Simulation summary

Task: estimate the GGA-PBEsol result for Si substituting for Al (site 1 of 2) in Ga3Al2BAs6 (space group P1) (1 in 4).
Answer: calculated widest DOS gap near the Fermi level E_F 0.313 eV and calculated energy separation between the highest filled and lowest empty states 0.000 eV

Q: What does RS-DDH give for a neutral Al antisite on the Ga site (Al_{Ga}) in GaAlN2 (space group P4/nmm) (32-atom cell)?
A: The calculated widest DOS gap near the Fermi level E_F is 3.578 eV and the calculated energy separation between the highest filled and lowest empty states is 3.578 eV.

Q: What does HSE06 hybrid DFT give for barium titanium oxide (BaTiO3) (space group C222_1)?
A: The calculated widest DOS gap near the Fermi level E_F is 3.629 eV and the calculated energy separation between the highest filled and lowest empty states is 3.629 eV.
Experiment gives BaTiO3 (tetragonal, P4mm) a band gap of 3.3 eV.

Q: What does HSE06 hybrid DFT give for a neutral Si-site vacancy (V_{Si}) in calcium silicon nitride (CaSiN2) (space group I-42d) (64-atom cell)?
A: The calculated widest DOS gap near the Fermi level E_F is 2.195 eV, the calculated energy separation between the highest filled and lowest empty states is 1.591 eV, the net magnetic moment of the simulation cell (spin only) is 4 μB and the maximum site-projected spin moment is 0.592 μB.
In the lab, undoped CaSiN2 (orthorhombic, Pbca) shows an optical gap of 4.16 eV (approximate value, diffuse reflection spectrum).

Task: estimate the HSE06 hybrid DFT result for an In-on-Zr substitution (In_{Zr}) in strontium zirconium oxide (SrZrO3) (space group Pnma) (1 in 8).
Answer: calculated widest DOS gap near the Fermi level E_F 4.864 eV, calculated energy separation between the highest filled and lowest empty states 0.000 eV, net magnetic moment of the simulation cell (spin only) 1 μB and maximum site-projected spin moment 0.142 μB

Q: What does LC-ωPBE give for Pb6CdTe7 (space group I4/mmm)?
A: The calculated widest DOS gap near the Fermi level E_F is 4.549 eV and the calculated energy separation between the highest filled and lowest empty states is 4.549 eV.

Task: estimate the LAK result for a Sn-on-Cr substitution (Sn_{Cr}) in potassium chromium disulfide (KCrS2) (space group R3m) (1 in 7).
Answer: calculated widest DOS gap near the Fermi level E_F 1.450 eV and calculated energy separation between the highest filled and lowest empty states 0.552 eV

Task: estimate the HISS result for Hg3Zn5S3Se5 (space group P3m1).
Answer: calculated widest DOS gap near the Fermi level E_F 1.248 eV and calculated energy separation between the highest filled and lowest empty states 1.248 eV

Task: estimate the HSE06 hybrid DFT result for a neutral N-site vacancy (V_{N}) (site 4 of 5) in GaAl5N5P (space group Cm) (36-atom cell) (remark: doubtful: a hybrid seldom loses a moment, so this one has probably kept a false state from its start).
Answer: calculated widest DOS gap near the Fermi level E_F 0.582 eV, calculated energy separation between the highest filled and lowest empty states 0.000 eV, net magnetic moment of the simulation cell (spin only) 0.000 μB and maximum site-projected spin moment 0.000 μB

Q: What does HSE06 hybrid DFT give for Mn2Ta2O7 (space group C2/m) (remark: not the ground state)?
A: The calculated widest DOS gap near the Fermi level E_F is 4.016 eV, the calculated energy separation between the highest filled and lowest empty states is 4.016 eV and the maximum site-projected spin moment is 4.389 μB.

Task: estimate the HSE06 hybrid DFT result for Cd4HgZn3Se8 (space group P3m1).
Answer: calculated widest DOS gap near the Fermi level E_F 1.116 eV and calculated energy separation between the highest filled and lowest empty states 1.116 eV

Task: estimate the PBE0 result for Cu3VS3Se (space group R3m).
Answer: calculated widest DOS gap near the Fermi level E_F 2.633 eV and calculated energy separation between the highest filled and lowest empty states 2.633 eV

Task: estimate the B3PW91 result for a Be-on-C substitution (Be_{C}) (site 2 of 2) in Y2C3N6 (space group C2/m) (1 in 9) (remark: doubtful: a hybrid seldom loses a moment, so this one has probably kept a false state from its start).
Answer: calculated widest DOS gap near the Fermi level E_F 2.239 eV, calculated energy separation between the highest filled and lowest empty states 2.239 eV, net magnetic moment of the simulation cell (spin only) 0.000 μB and maximum site-projected spin moment 0.509 μB

Q: What does GGA-PBEsol give for a neutral Bi-site vacancy (V_{Bi}) (site 1 of 2) in LaBi2AlO6 (space group R3) (30-atom cell)?
A: The calculated widest DOS gap near the Fermi level E_F is 2.311 eV and the calculated energy separation between the highest filled and lowest empty states is 0.000 eV.

Task: estimate the HLE17 result for a Ti-on-Pt substitution (Ti_{Pt}) in 1T-platinum(IV) sulfide (1 in 9).
Answer: calculated widest DOS gap near the Fermi level E_F 0.721 eV and calculated energy separation between the highest filled and lowest empty states 0.721 eV
Measurements on undoped PtS2 (P-3m1) find a band gap of 0.95 eV.

Q: What does DD-r2SCANH give for a Fe-on-Ag substitution (Fe_{Ag}) in orthorhombic AgCNS (1 in 8)?
A: The calculated widest DOS gap near the Fermi level E_F is 3.216 eV, the calculated energy separation between the highest filled and lowest empty states is 3.216 eV, the net magnetic moment of the simulation cell (spin only) is 3 μB and the maximum site-projected spin moment is 2.562 μB.
In the lab, AgCNS (C2/c) shows a band gap of 3.4 eV (powder, nanostructure, diffuse reflectance).

Q: What does GGA-PBEsol give for a Mn-on-Cu substitution (Mn_{Cu}) in copper(I) tetracyanoborate (CuBC4N4) (space group P-43m) (1 in 4)?
A: The calculated widest DOS gap near the Fermi level E_F is 1.420 eV and the calculated energy separation between the highest filled and lowest empty states is 0.000 eV.

Q: What does r2SCAN meta-GGA give for caesium carbonate (Cs2CO3) (space group P2_1/c)?
A: The calculated widest DOS gap near the Fermi level E_F is 3.901 eV and the calculated energy separation between the highest filled and lowest empty states is 3.901 eV.

Q: What does PBE0 give for Cl substituting for O in SrRu2O6 (space group P-31m) (1 in 18) (remark: doubtful)?
A: The calculated widest DOS gap near the Fermi level E_F is 1.757 eV and the calculated energy separation between the highest filled and lowest empty states is 1.757 eV.
Experimentally, undoped SrRu2O6 (P-31m) has a band gap of 0.4 eV (single crystal, 10 K, Ru L3 RIXS).

Q: What does HSE12 give for an Al-on-Ru substitution (Al_{Ru}) in Ba2LaRuO6 (space group R-3) (1 in 4) (remark: not the ground state)?
A: The calculated widest DOS gap near the Fermi level E_F is 1.091 eV, the net magnetic moment of the simulation cell (spin only) is 7 μB and the maximum site-projected spin moment is 1.509 μB.

Task: estimate the optB88-vdW result for W substituting for Ti in half-Heusler TiPtGe (space group F-43m) (1 in 8) (remark: doubtful: the moment doesn't fit the electron count, so bands are partly filled on this k-mesh).
Answer: calculated widest DOS gap near the Fermi level E_F 0.689 eV and calculated energy separation between the highest filled and lowest empty states 0.000 eV

Q: What does DSH give for a P-on-C substitution (P_{C}) in TiSiC2 (space group P-4m2) (12.5% P)?
A: The calculated widest DOS gap near the Fermi level E_F is 0.323 eV, the calculated energy separation between the highest filled and lowest empty states is 0.264 eV, the net magnetic moment of the simulation cell (spin only) is 1 μB and the maximum site-projected spin moment is 0.160 μB.

Q: What does DD-PBE0 give for Zn3SSe2 (space group Cm)?
A: The calculated widest DOS gap near the Fermi level E_F is 2.745 eV and the calculated energy separation between the highest filled and lowest empty states is 2.745 eV.

Task: estimate the HSE06 hybrid DFT result for YSc5AlN7 (space group Cm).
Answer: calculated widest DOS gap near the Fermi level E_F 1.185 eV and calculated energy separation between the highest filled and lowest empty states 1.185 eV